## cubic diamond (carbon), shear strain of +2.25% between the [001] and [110] directions
GW (G0W0 from HSE06) results
theoretical E_g^dir: 7.436 eV
measured: unstrained C (diamond, Fd-3m): smallest direct gap 7.3 eV

## Ba1 Mg1 O2 (space group P3_121, No. 152)
HSE06 hybrid DFT results
theoretical E_g^dir: 4.879 eV

## B1 magnesium telluride, under biaxial strain of +0.5% in the (001) plane
TASK results
theoretical E_g^dir: 4.254 eV
measured: unstrained MgTe (F-43m): band gap 3.5 eV (quoted in the Experimental column of Table 1)

## B2 Ga1 In1 N4 (space group I-42m, No. 121), P = 1.5 GPa
HLE17 results
theoretical E_g^dir: 2.324 eV

## Au1 Cu1 Ga2 S4 (space group I-4, No. 82), using the CuAuAl2S4 cell parameters
M06-2X results
theoretical E_g^dir: 4.766 eV

## Al2 Bi1 La1 O6 (space group R3, No. 146)
CAM-B3LYP+SOC results
theoretical E_g^dir: 6.965 eV

## As1 Ca1 Mg1 P1 Sr1 (space group Cmc2_1, No. 36), P = 1.5 GPa
HSE06 hybrid DFT results
theoretical E_g^dir: 1.951 eV

## At1 O6 Rb1 Sr2 (space group R-3, No. 148)
DFT-LDA results
theoretical E_g^dir: 1.765 eV

## Ca2Ta2O7 (space group Fd-3m), -4.5% uniaxial strain along [111]
HSE06 hybrid DFT results
theoretical E_g^dir: 3.680 eV
energy difference ΔE with respect to the unstrained lattice: 24.73 meV per atom
σ_uniaxial (tensile > 0): -13.51 GPa

## Ca5 Sr1 Te6 (space group C2/m, No. 12)
B1WC results
theoretical E_g^dir: 3.097 eV

## I1 Mg1 Sb1 Se2 (space group C2/m, No. 12), +0.8% [100] uniaxial strain
HSE06 hybrid DFT results
theoretical E_g^dir: 1.934 eV

## CdHgZn5O7 (space group R3m)
r2SCAN+D4 results
remark: doubtful: the gap is so narrow that the bands may be crossed or inverted
theoretical E_g^dir: 0.025 eV

## alpha-cristobalite SiO2 (space group P41212), +2% biaxial strain in the (100) plane, other dimensions held
r2SCAN meta-GGA results
theoretical E_g^dir: 6.261 eV
measured: unstrained SiO2 (P42/mnm): optical gap 8.75 eV (single crystal, 290 K, optical absorption threshold)

## Cu1 Na1 O1 (space group I4/mmm, No. 139)
HSEsol results
theoretical E_g^dir: 2.789 eV

## ZnTe (zinc telluride) (space group P4_2/mnm, No. 136)
mTASK results
theoretical E_g^dir: 2.782 eV
measured: ZnTe (F-43m): band gap 2.39 eV (2 K)

## tetragonal lead titanium oxide
HSE06 hybrid DFT results
theoretical E_g^dir: 3.883 eV